[r2SCAN meta-GGA] simple cubic Sn: volume = 28.4 Å³ per atom [expt.: Sn (I41/amd): volume 27.05 Å³/atom (diffraction)]